Computed values

Task: estimate the r2SCAN result for rhombohedral CrRbTe2 (#160).
Answer: max. Γ phonon freq. (computed cell) 223.0 cm^-1 and maximum atom-resolved spin moment 3.393 μ_B

Task: estimate the HSE06+BSE result for hexagonal LiKTe (#187) (same cell size and shape as KLiSe).
Answer: n_BSE(589 nm) 2.410

Measurements on ZrS2 (1T trigonal (phase I), P-3m1) find a highest zone-centre phonon of 332.7 cm⁻¹ (powder, Raman scattering).
Q: What does vdW-DF-cx give for rhombohedral zirconium(IV) sulfide (#166) (remark: without LO-TO splitting)?
A: The top zone-centre optical mode is 321 cm^-1.

Q: What does HSE06 give for orthorhombic Ta2AlLuO8 (#65)?
A: The formation energy from the elements is -3.14 eV per atom.